Computed values

When Cu3VS4 (P-43m) is measured, the band gap is 1.55 eV (powder, optical spectroscopy). DFT (r2SCAN) predicts that Cu3VS4 (#121) has a theoretical bandgap of 0.10 eV.
r2SCAN+rVV10 predicts that Pr12Ni6Bi (Im-3) (remark: 4f levels left out) has a theoretical bandgap of 0.00 eV.
r2SCAN+U predicts that Ca2CrWO6 (#14) has a theoretical bandgap of 0.83 eV.
hybrid DFT (HSE06) gives GeTa2O6 (#15) a theoretical bandgap of 3.42 eV.
Measurements on BiNbO4 (Pnna) find an optical gap of 3.08 eV (at an unstated temperature, by diffuse reflectance, on a polycrystal). hybrid DFT (HSE06) predicts that BiNbO4 (#36) has a theoretical bandgap of 3.75 eV.
r2SCAN+rVV10 gives LaNiI (#164) a theoretical bandgap of 0.16 eV.
DFT (r2SCAN) predicts that Sc15NbGe32 (#8) has a theoretical bandgap of 0.00 eV.
DFT (r2SCAN) gives In3AlO6 (#148) a theoretical bandgap of 2.37 eV.
HSEsol gives Bi2(TeO3)3 (#14) a theoretical bandgap of 4.06 eV.
hybrid DFT (HSE06) predicts that K2Ga3 (#139) has a theoretical bandgap of 0.73 eV.
hybrid DFT (HSE06) gives Be2Ge2As3P (#5) a theoretical bandgap of 1.33 eV.
DFT (r2SCAN) gives K2GeOS2 (#36) a theoretical bandgap of 2.80 eV.
hybrid DFT (HSE06) gives Y6AgS4 (#63) a theoretical bandgap of 0.00 eV.
DFT (r2SCAN) predicts that Sr4IrZn3 (#6) has a theoretical bandgap of 0.00 eV.
hybrid DFT (HSE06) predicts that Mg2Ga2O5 (#57) has a theoretical bandgap of 4.30 eV.
r2SCANh predicts that Be16Ge8Si8P31N (#1) has a theoretical bandgap of 1.63 eV.
hybrid DFT (HSE06) predicts that RhB12S11O54 (#1) has a theoretical bandgap of 2.40 eV.
HSEsol predicts that Ca7Ag16HgTe16 (C2/m) has a theoretical bandgap of 0.68 eV.
G0W0 with spin-orbit coupling gives CdZn2Se3 (#9) a theoretical bandgap of 2.13 eV.
hybrid DFT (HSE06) gives Zn16TcSi15O48 (#1) a theoretical bandgap of 3.13 eV.
DFT (r2SCAN) predicts that YNiCu (#51) has a theoretical bandgap of 0.00 eV.
r2SCAN+rVV10 gives Cu2ZnSiSeS3 (#7) a theoretical bandgap of 1.91 eV.
DFT (r2SCAN) gives La12Mn3Al4Se28 (P1) a theoretical bandgap of 0.30 eV.
DD-r2SCANH with spin-orbit coupling gives Cd4TeSe3 (#25) a theoretical bandgap of 1.47 eV.
DFT (r2SCAN) gives RbCuSn3 (#107) a theoretical bandgap of 0.00 eV.
r2SCANh predicts that LuAl7Te16O44 (#1) has a theoretical bandgap of 4.10 eV.
hybrid DFT (HSE06) gives Ba2Lu2O5 (#46) a theoretical bandgap of 3.80 eV.
As measured, BaCu2SnS4 (P31) has a band gap of 2.05 eV. hybrid DFT (HSE06) gives BaCu2SnS4 (Ama2) a theoretical bandgap of 2.02 eV.
hybrid DFT (HSE06) predicts that Mg2SnGeN4 (#31) has a theoretical bandgap of 2.76 eV.
DD-RSH-CAM with spin-orbit coupling gives Na4BaTi2Si10B2O30 (#2) a theoretical bandgap of 8.31 eV.
In the lab, ZnSiAs2 (I-42d) shows a band gap of 1.7 eV. DD-r2SCANH with spin-orbit coupling gives chalcopyrite ZnSiAs2 (#122) a theoretical bandgap of 1.77 eV.
In experiments on HgCd4Te5 (alloy, F-43m), the band gap is 1.05 eV (300 K, optical transmission). GW (G0W0 from HSE06) gives HgCd4Te5 (R3m) (start: HSE06) a theoretical bandgap of 1.31 eV.